DFT results

Q: What does DFT-r2SCAN give for GaCdZr4 (I422, tetragonal) (-1% uniaxial strain along [110])?
A: The calculated band gap is 0.00 eV.

Task: estimate the PET-MAD-S 1.6 (machine-learned potential) result for Al4Ga3P6Sb (R3m, rhombohedral).
Answer: lowest optical phonon at the zone centre (negative if imaginary) 37.24 cm⁻¹, mean lattice thermal conductivity at 300 K 28.21 W/(m K), lattice thermal conductivity across the c axis at 300 K 35.51 W/(m K), lattice thermal conductivity along the c axis at 300 K 13.62 W/(m K) and mean lattice thermal conductivity at 300 K with a single isotope of each element 28.76 W/(m K)

Task: estimate the DFT-PBEsol result for TlMgO6Cl (P312, trigonal).
Answer: lowest optical phonon at the zone centre (negative if imaginary) 47.21 cm⁻¹

Q: What does DFT-r2SCAN give for In5P2As3 (I-4m2) (on the lattice of In5P2Sb3) (remark: without LO-TO splitting)?
A: The highest zone-center phonon is 273 cm⁻¹.

Task: estimate the rMS-RPBEl result for Mn3Pt (Pm-3m) (remark: doubtful).
Answer: volume 12.0 Å³ per atom

Task: estimate the DSH result for NiZrO3 (R-3).
Answer: magnetic moment 0.40 μB per atom

Task: estimate the DD-r2SCANH result for LaScO3 (lanthanum scandate) (R3c, rhombohedral).
Answer: calculated smallest direct gap 6.709 eV
Experimentally, LaScO3 (Pnma) has a band gap of 6.0 eV (onset of optical conductivity).

Task: estimate the HSE03 result for ZnTiGa2 (P4/mmm).
Answer: volume 15.1 Å³ per atom